First-principles data

crystal & space group & system & observed & method & result \\
\hline
Gd₂Rh₃Al intermetallic & R-3m & at p = 5 GPa & - & DFT (PBEsol) & net spin moment 2.34 μ_B/atom \\
IrRuZnGa intermetallic & F-43m & (110) plane strained biaxially by +2%, remaining dimensions unchanged & - & OFR2 & calculated VBM–CBM gap 0.00 eV \\
ScGe2SbTe5 & P3m1 & - & - & optPBE-vdW & formation energy from the elements -0.41 eV atom⁻¹ \\
In₃GaAl₄SbAs₇ & Pm & (100) plane strained biaxially by +3.6%, remaining dimensions unchanged & - & r²SCAN0 & calculated minimum direct band gap 1.405 eV \\
manganese copper selenide Mn₃Cu₃Se₈ & R-3m & magnetic ordering: UUD & - & DFT-LDA & net spin moment 0.15 μ_B/atom \\
1T-TiSe₂ & P-3m1 & +0.75% axial strain in the [11-20] direction & unstrained TiSe2 (P-3m1): band gap 0.07 eV & MGGAC & calculated VBM–CBM gap 0.00 eV \\
C₁₄H₁₄N₄O₆ & P-1 & - & volume 9.08 Å³/atom (100 K, diffraction) & PET-OMat-S+D3(BJ) (machine-learned potential) & atomic volume 8.8 Å3/atom \\
BaTi2InO6 & Cm & - & - & r2SCAN meta-GGA & ⟨d⟩ from the In site to its 6 NNs 2.630 Å \\
cesium silver ruthenium chloride CsAgRuCl₆ & P312 & - & - & r2SCAN meta-GGA & net spin moment 0.22 μ_B/atom \\
Ta2CoNiSi4 & Pm & - & - & DFT (PBEsol) & formation energy from the elements -0.48 eV atom⁻¹ \\
Pb₄GeS₅ & I4 & - & - & DFT (PBEsol) & mh* (harmonic average over directions) 0.271 m0 \\
CaZnGa₃ intermetallic & I-4m2 & - & - & DFT-LDA & calculated VBM–CBM gap 0.00 eV \\
aluminum gallium sulfide AlGaS₃ & Pmm2 & keeping the AlGaSe₃ lattice & - & HSE03 & calculated minimum direct band gap 2.407 eV \\
Zr₄CuNi intermetallic & I422 & - & - & mBEEF & electronic density of states near the Fermi level (within about 0.2 eV) 1.020 states/eV per atom \\
indium gallium nitride InGaN₂ & P-3m1 & keeping the InAlN₂ lattice & In0.5Ga0.5N (alloy, wurtzite, P63mc): band gap 1.75 eV (film, 295 K, optical absorption) & HISS & calculated minimum direct band gap 2.794 eV; mh* (harmonic average over directions) 0.572 m0 \\
AuCu₃Sn₄ intermetallic & P-3m1 & +0.5% axial strain in the [11-20] direction & - & PET-MAD-S 1.6 (machine-learned potential) & atomic volume 19.7 Å3/atom \\
HgF2 & Pnma & - & - & r2SCAN meta-GGA & electron effective mass 0.25 m0 \\
Cu2ZrSe2Te & Imm2 & - & - & PET-MAD-S 1.6 (machine-learned potential) & minimum optical phonon frequency ω_min at the Γ point (imaginary modes negative) 14.42 cm-1 \\
SrBiFeNbO6 & R3 & -0.75% biaxial strain in the (0001) plane & - & r2SCAN meta-GGA & lattice parameter a 5.728 Å; lattice parameter c 13.79 Å; ρ 6.883 g/cm^3; mean NN distance 2.058 Å; shortest O nearest-neighbour distance 1.899 Å; maximum distance from O to its first-shell neighbors 2.179 Å \\
V₂IrRh intermetallic & Cmmm & applied [100]–[001] shear of +5.4% & - & HISS & electronic density of states near the Fermi level (within about 0.2 eV) 0.159 states/eV per atom \\
manganese rhodium cobalt germanide MnRhCoGe & F-43m & -2% axial strain in the [111] direction & - & AM05 & calculated VBM–CBM gap 0.00 eV \\
Ni₅AuIn₂ intermetallic & I4/mmm & - & - & SevenNet-l3i5 (machine-learned potential) & C44 62.93 GPa; ν (Hill average) 0.348; longitudinal sound velocity vl (polycrystalline) 4.328 km s⁻¹; transverse elastic wave velocity in the polycrystal 2.089 km s⁻¹; Debye temperature from elastic constants 289.1 K \\
Rb2CaMgAs2 & P-4m2 & - & - & r2SCAN meta-GGA & compression modulus 26 GPa \\
C₁₀H₇Br₂NO₃S & P-1 & - & volume 13.14 Å³/atom (293 K, diffraction) & r²SCAN+D3(BJ) & atomic volume 12.4 Å3/atom \\